Calculated properties

- cubic Mg3N2: DFT-r2SCAN volume per atom 12.2 Å³ per atom
- CoAl2Si (P-3c1): DFT-r2SCAN magnetic moment per atom 0.00 μ_B/atom
- Ge2 O6 Tc1 (#58): DFT-HSE06 highest magnetic moment on any atom 1.66 μ_B, magnetic polarization J 0.00 T
- ScRuSn2 (Pnma): DFT-r2SCAN volume per atom 19.9 Å³ per atom
- Al12W5O33 (C2/m): DFT-r2SCAN volume per atom 9.8 Å³ per atom
- As2 Ge1 Pd1 (#14): r²SCAN+rVV10 magnetic moment per atom 0.00 μ_B/atom
- Ga1 Mn1 Po2 (#164), (01-12) facet, no spin: DFT-r2SCAN (remark: perhaps lowered by a distortion) E_surf 0.61 J/m²
- HfMo2O5 (P-1): DFT-r2SCAN ΔH_f -2.46 eV per atom
- Ta-Ru compound Ta2Ru3 (#10): DFT-r2SCAN volume per atom 15.4 Å³ per atom
- calcium scandium silicide CaSc2Si2 (#64): DFT-PBEsol ΔH_f -0.69 eV per atom
- SrIn2WTe6 (P1): DFT-r2SCAN calculated density 5.85 g cm⁻³, energy above the convex hull of competing phases 38 meV/atom, cohesive energy (E_coh) 3.46 eV per atom, electronic density of states at the Fermi level N(E_F) 0.04 per eV per atom
- iron nickel palladium arsenide Fe2Ni2PdAs4 (#11): r²SCAN+rVV10 volume per atom 14.3 Å³ per atom
- manganese palladium hydride MnPd4H (#123), (001) facet: DFT-r2SCAN E_surf 1.43 J/m²
- TiWS4 (P63/mmc): DFT-r2SCAN ΔH_f -1.17 eV per atom
- Al4 As4 Se1 Zn1 (#160): r²SCAN+rVV10 magnetic moment per atom 0.00 μ_B/atom
- AgBi2SbO6 (P21/c): r²SCAN+rVV10 ΔH_f -1.27 eV per atom
- O7 Si1 Ta2 (#5): r²SCAN+rVV10 volume per atom 12.3 Å³ per atom
- barium arsenide Ba2As (#139): r²SCAN+rVV10 calculated density 4.84 g cm⁻³, energy above the convex hull of competing phases 31 meV/atom, cohesive energy (E_coh) 3.62 eV per atom, electronic density of states at the Fermi level N(E_F) 0.23 per eV per atom
- gadolinium palladium gold selenide Gd2PdAuSe5 (#1): r²SCAN+rVV10 ΔH_f -1.22 eV per atom
- manganese cobalt germanide Mn3Co4Ge (#123): DFT-r2SCAN elastic shear modulus 119 GPa, modulus of elasticity in tension 300 GPa
- calcium copper titanium oxide Ca4Cu3TiO9 (#46): r²SCAN+U magnetic moment per atom 0.00 μ_B/atom
- Ti-Fe-Al compound Ti2Fe3Al (#63), double counting: fixed, bands: pbesol, kelvin: 600: PBEsol+DMFT at 600 K with a fixed double counting, paramagnetic E_g (DMFT, paramagnetic) 0.0 eV, DMFT mass enhancement 2.30, DMFT-calculated electronic heat capacity coefficient per f.u. 68.3 mJ/(mol K²), largest PM-state long-lived site magnetic moment along one axis calculated with DMFT 0.91 μ_B, largest instantaneous local magnetic moment along one axis from DMFT 1.98 μ_B
- N4 O2 Sc4 Zr1 (#12): AFQMC on cohesion (against r²SCAN) AFQMC correction to E_coh -0.02 eV per atom
- Y-Pt-Sn compound YPtSn (#62), (210) facet: DFT-r2SCAN E_surf 1.17 J/m²
- Mn2BiSb (P-6m2): DFT-r2SCAN elastic shear modulus 29 GPa, modulus of elasticity in tension 73 GPa
- YFe3 (R-3m): DFT-r2SCAN calculated density 6.74 g cm⁻³, energy above the convex hull of competing phases 28 meV/atom, cohesive energy (E_coh) 4.52 eV per atom, electronic density of states at the Fermi level N(E_F) 0.58 per eV per atom
- ReSi2O6 (P-31m): LDA+U, by the generalised Bloch theorem (remark: with a gain too small to trust) spin-spiral modulation wavelength with generalized Bloch boundary conditions 6 Å
- Hg5GaP2O (P-1): r²SCAN+rVV10 ΔH_f -0.40 eV per atom
- MgVN2 (R-3m), no spin: DFT-r2SCAN volume per atom 9.1 Å³ per atom
- B14 Ca2 Hf7 O42 Sr5 (#148): PBE0 magnetic moment per atom 0.00 μ_B/atom
- scandium rhodium tungsten oxide ScRhW3O12 (#148), start: HSE06: derived from G0W0@HSE06 one-shot GW bandgap correction ΔE_g on top of HSE06 0.89 eV
- B2O3 (Cc): r²SCAN+rVV10 bulk modulus B_0 18 GPa [measured: B2O3 (Cmc21): bulk modulus 169.9 GPa (XRD equation of state)]